crystal & symmetry & functional & remark & E_f [eV atom⁻¹] & observed \\
\hline
Se4Te2Zr3 & C2/m & r2SCAN meta-GGA & doubtful: it includes the strain energy of another functional's geometry & -1.40 & - \\
Al5P2Sb3 & R3m & DFT-LDA & doubtful: it includes the strain energy of another functional's geometry & -0.29 & - \\
Ag3Sn & P63/mmc & r2SCAN meta-GGA & - & 0.02 & Ag3Sn (Pmmn): formation enthalpy = -18.8 kJ/mol (extrapolated from measurements at 327 to 427 K, at 298 K, by electromotive force measurements) \\
In2STe & Pmn21 & HSE06 hybrid DFT & doubtful: it includes the strain energy of another functional's geometry & -0.45 & - \\
Cu2FeNiZr8 & P422 & DFT-LDA & - & -0.21 & - \\
NbCoGe & Pnma & DFT-LDA & doubtful: it includes the strain energy of another functional's geometry & -0.57 & - \\
Zr3Co2PtAl3 & P-62m & MACE-MPA-0 (machine-learned potential) & - & -0.70 & - \\
As4Ga2SiZn & I-42m & SevenNet-0+D3(BJ) (machine-learned potential) & - & -0.23 & - \\
Ge3Si & P21/m & DFT-LDA & doubtful: it includes the strain energy of another functional's geometry & 0.03 & - \\
As2Cd & P41212 & DFT (PBEsol) & - & -0.02 & As2Cd (I4122): formation enthalpy = -0.0808 eV per atom (by electromotive force measurements) \\
AcNaPb2S4 & I-4m2 & r2SCAN meta-GGA & - & -1.39 & - \\
Hf5RuRh4 & P4/mmm & PET-MAD-S 1.6 (machine-learned potential) & - & -0.88 & - \\
AgS4Sc5Se4 & Imm2 & DFT-LDA & doubtful: it includes the strain energy of another functional's geometry & -1.64 & - \\
O8Pb2Ti3 & C2/m & MACE-MPA-0 (machine-learned potential) & - & -2.64 & - \\
Au2Cu3Ni4 & C2/m & HSE06 hybrid DFT & doubtful: it includes the strain energy of another functional's geometry & -0.02 & - \\
Cu2Sn3 & R-3c & DFT-LDA & doubtful: it includes the strain energy of another functional's geometry & 0.03 & - \\